DFT results

Cu₂AlGaS₄ in #82, -3% isotropic strain within the (001) plane / PBE / cell volume per atom: 18.5 Å3/atom
alpha-quartz SiO₂ in #154, +0.8% isotropic strain within the (0001) plane / PET-OMat-S+D3(BJ) (machine-learned potential) / cell volume per atom: 12.8 Å3/atom [observed: unstrained SiO2 (P3221): volume = 12.56 Å³/atom (diffraction)]
Hf₄WSi₅ in #166 / PET-MAD-S 1.6 (machine-learned potential) / cell volume per atom: 18.1 Å3/atom
K₄SbTaO₆ in #143 / r2SCAN / cell volume per atom: 17.1 Å3/atom
Ac₂ZnSn in #225, +1% isotropic strain within the (001) plane / r2SCAN / cell volume per atom: 32.7 Å3/atom
Co4NiSi10 in Immm, +0.8% biaxial strain in the (001) plane / r2SCAN / cell volume per atom: 12.7 Å3/atom
GaInAsSb in #12, under an applied pressure of 6 GPa / PBEsol / cell volume per atom: 20.8 Å3/atom
InLiO in #28 / optB88-vdW / cell volume per atom: 16.5 Å3/atom
CO2 in P6222 / MACE-MPA-0 (machine-learned potential) / cell volume per atom: 8.6 Å3/atom [observed: CO2 (Pa-3): volume = 14.82 Å³/atom (150 K, diffraction)]
TaNbC₂ in #166 / PET-OMat-S (machine-learned potential) / cell volume per atom: 11.3 Å3/atom
SnGe₃Se₄ in #8 / PBEsol / cell volume per atom: 23.0 Å3/atom
CrGa4 in C2/m, -2% biaxial strain in the (001) plane / PBE / cell volume per atom: 15.7 Å3/atom
InAlBi₂ in #115 / rSCAN / cell volume per atom: 35.6 Å3/atom
Ag6SnSb in Pmm2 / rev-vdW-DF2 / cell volume per atom: 19.7 Å3/atom
SrAl₂SnO₆ in #121, under an applied pressure of 2 GPa / PET-MAD-S 1.6 (machine-learned potential) / cell volume per atom: 10.2 Å3/atom
Pt₃Zn₃Sn₂ in #25, -2% axial strain in the [100] direction / r2SCAN / cell volume per atom: 16.7 Å3/atom
ScAlO₃ in #160 / MACE-MPA-0 (machine-learned potential) / cell volume per atom: 10.6 Å3/atom [observed: ScAlO3 (Pnma): volume = 9.30 Å³/atom (293 K, diffraction)]
SrCaTi₂O₆ in #121 / PBE / cell volume per atom: 11.8 Å3/atom
Ti5C2N3 in R-3m, -1% biaxial strain in the (0001) plane / MACE-MPA-0 (machine-learned potential) / cell volume per atom: 9.6 Å3/atom
HfZrO₄ in #59 / SevenNet-0+D3(BJ) (machine-learned potential) / cell volume per atom: 11.2 Å3/atom
PtSeTe in #156, under an applied pressure of 2 GPa / rVV10 / cell volume per atom: 23.2 Å3/atom
AgGaSeS in #24 / PET-MAD-S 1.6 (machine-learned potential) / cell volume per atom: 23.1 Å3/atom
Ba3Ti2PbO9 in Cmmm / WC / cell volume per atom: 13.7 Å3/atom
NaLiNb₂O₆ in #146 / PBEsol / cell volume per atom: 11.3 Å3/atom